r²SCAN gives Ni3Mo2N4 (No. 166) a formation energy of -0.17 eV atom⁻¹. r2SCAN+rVV10 gives the (111) facet of CsRb2TlAt4 (No. 25) a specific surface energy of 0.17 J/m². GGA-PBEsol gives Zr6Co2C5N (Pmmm) a bulk modulus B of 219 GPa. G0W0 with spin-orbit coupling gives BiAlO3 (No. 19) a calculated band gap of 4.44 eV. r²SCAN predicts that CaNb2O4 (No. 57) has an average volume per atom of 12.6 Å3/atom. As measured, it has a volume of 12.55 Å³/atom (diffraction). r2SCAN+U predicts that Ba8Mn3Ta4O24 (No. 164) has a mass density of 7.48 g cm⁻³ and a decomposition energy ΔEd (compound minus competing phases) of 55 meV per atom. r²SCAN predicts that Ti3C (No. 194) has an average volume per atom of 14.3 Å3/atom. r2SCAN+rVV10 predicts that β-HgS has a shear modulus of elasticity of 13 GPa and a Young's modulus E of 37 GPa. r²SCAN predicts that Ba2TiVO6 (No. 141) has a calculated band gap of 0.36 eV. r²SCAN predicts that the (310) facet of Ti3Mn3Sn2 (No. 224) has a specific surface energy of 1.52 J/m². r2SCAN+U predicts that MnPoO3 (R-3) has a shear modulus of elasticity of 32 GPa and a Young's modulus E of 82 GPa. HSE gives Y2ScZrO5N (No. 4) a calculated minimum direct energy gap of 4.31 eV and a calculated electronic band gap Eg with SOC included of 4.22 eV. r²SCAN predicts that Cu2RuO4 (No. 2) has a magnetic moment of 0.00 μB/atom. r2SCAN+U gives CsVF5 (No. 62) a formation energy of -3.16 eV atom⁻¹. r2SCAN+U gives MnInF3 (No. 221) a magnetic moment of 0.00 μB/atom. r²SCAN predicts that the (110) facet of Sc6Ni8Rh8Si7 (No. 225) (spin polarization neglected) has a specific surface energy of 1.98 J/m². r2SCAN+rVV10 predicts that PtTi2Te4 (No. 8) has a formation energy of -0.67 eV atom⁻¹. r²SCAN predicts that La5Ni2As (No. 9) has a magnetic moment of 0.00 μB/atom. r2SCAN+U predicts that Ti2GeO5 (P4/nmm) has a mass density of 3.26 g cm⁻³ and a decomposition energy ΔEd (compound minus competing phases) of 195 meV per atom. r2SCAN+rVV10 predicts that PtSnO (No. 2) has an average volume per atom of 15.1 Å3/atom. r²SCAN predicts that Ti2Ru2Si (No. 156) has a magnetic moment of 0.00 μB/atom. r2SCAN+rVV10 predicts that BiRhRuO6 (P312) has a site magnetic moment (max.) of 1.29 μB, a magnetisation μ0M of 0.21 T, a magnitude of the spin polarization at the Fermi level of 98 % and a magnetic energy difference ΔE = E_other − EFM (lowest-energy other order) of 18 meV per magnetic atom. HSE predicts that ordered In0.5Al1.5S3 (No. 144) has a calculated minimum direct energy gap of 3.24 eV. r²SCAN gives the (010) surface of Ba2CrS4 (Pnma) a specific surface energy of 0.37 J/m². r²SCAN predicts that Cu4MgO3 (No. 3) has a magnetic moment of 0.00 μB/atom. r2SCAN+U predicts that Mg4V3O7 (C2/m) has an average volume per atom of 9.6 Å3/atom. r²SCAN predicts that HfPt4Al (P4/mmm) has an average volume per atom of 15.5 Å3/atom. GGA-PBEsol predicts that BaTi2Bi2 (No. 139) has an average volume per atom of 27.6 Å3/atom. r²SCAN predicts that CrRuAl3 (No. 221) has a magnetic moment of 0.63 μB/atom. AFQMC on cohesion (against r2SCAN+rVV10) gives AgBr (No. 113) an AFQMC correction to the cohesive energy of -0.11 eV atom⁻¹. r2SCAN+rVV10 gives the (001) facet of Mn12As3PTe6 (No. 8) a specific surface energy of 0.45 J/m². r²SCAN predicts that Cu2RuO5 (No. 74) has an average volume per atom of 12.6 Å3/atom.